crystal	symmetry	case	theory	remark	energy of formation [eV/atom]	lab value
PtSn2NbS8	No. 10	2D slab, layer number N = 1	r2SCAN+D3(BJ)	-	-0.59	-
Ga3PtSr3Ge2	No. 189	-	DFT-r2SCAN	-	-0.64	-
BaHfAs2O8	C2/m	-	MACE-MPA-0 (machine-learned potential)	-	-2.39	-
Pt4HfS2Se8	No. 8	-	r2SCAN+D3(BJ)	-	-0.65	-
ThPbI6	P-31c	-	r2SCAN+rVV10	-	-1.42	-
MnFe4Pt2Ni3	P4mm	-	DFT-PBEsol	-	-0.06	-
ReVW2S8	No. 44	-	MACE-MPA-0 (machine-learned potential)	doubtful: it includes the strain energy of another functional's geometry	-0.72	-
Ni6Co2Ti3Sc	No. 8	-	DFT-PBEsol	-	-0.40	-
Zn3As2O8	P-1	-	vdW-DF-cx	doubtful: it includes the strain energy of another functional's geometry	-1.46	-
GaAl2Cu2NiZrSc2	No. 38	-	DFT-PBEsol	-	-0.55	-
Rb4ICl7	No. 38	-	MACE-MPA-0 (machine-learned potential)	-	-1.39	-
magnesium metavanadate	No. 12	-	DFT-r2SCAN	-	-2.69	formation enthalpy = -2200 kJ/mol, or -2.534 eV/atom (298 K, Kubaschewski's thermochemical tables)
InLaOSe2	No. 129	-	N12	doubtful: it includes the strain energy of another functional's geometry	-1.75	-
Sc4SbTeSeS	P2/m	-	BLYP	doubtful: it includes the strain energy of another functional's geometry	-1.36	-
YSc2Ir3	P4/mmm	-	DFT-HSE06	doubtful: it includes the strain energy of another functional's geometry	-1.13	-
Co6Mn4SiGe	No. 38	-	DFT-r2SCAN	-	-0.29	-
Pd3Ca2	No. 127	-	DFT-r2SCAN	-	-0.63	-
ZnCoZr	No. 189	-	rVV10	doubtful: it includes the strain energy of another functional's geometry	-0.31	-
SnTi3O	No. 63	-	DFT-r2SCAN	-	-1.32	-
AgCu5	Cmmm	-	DFT (LDA)	doubtful: it includes the strain energy of another functional's geometry	0.09	-
ZnN6	No. 5	-	DFT-HSE06	doubtful	0.48	ZnN6 (phase not stated): formation enthalpy = 52 kcal/mol, or 0.322 eV/atom (298.15 K)
Sc5Sb4S	No. 71	-	MACE-MPA-0 (machine-learned potential)	-	-1.09	-
GaAg2AuLa4	No. 166	-	DFT-r2SCAN	-	-0.51	-
MnMg4STe4	No. 82	-	DFT-PBEsol	-	-0.75	-
Cu2HgSiSSe3	Cm	-	r2SCAN+D3(BJ)+SOC	doubtful: it includes the strain energy of another functional's geometry	-0.39	-
AlMg5Ca6	No. 71	-	DFT-HSE06	doubtful: it includes the strain energy of another functional's geometry	-0.09	-
calcium carbonate	No. 2	-	DFT-r2SCAN	-	-2.45	CaCO3 (limestone (calcite), R-3c): formation enthalpy = -1206.9 kJ/mol (298.15 K)
ZnAg2Ca3	No. 65	-	DFT-PBEsol	-	-0.25	-
HfZrGa2	I41md	-	DFT-HSE06	doubtful: it includes the strain energy of another functional's geometry	-0.66	-
La5YIn6	Immm	-	DFT-HSE06	doubtful: it includes the strain energy of another functional's geometry	-0.63	-
CdI2	P-3m1	-	r2SCAN+D3(BJ)	-	-0.96	CdI2 (CdI2 type, P-3m1): formation enthalpy = -203 kJ/mol, or -0.701 eV/atom
KFeS3	R-3m	-	r2SCAN-L	-	-0.60	-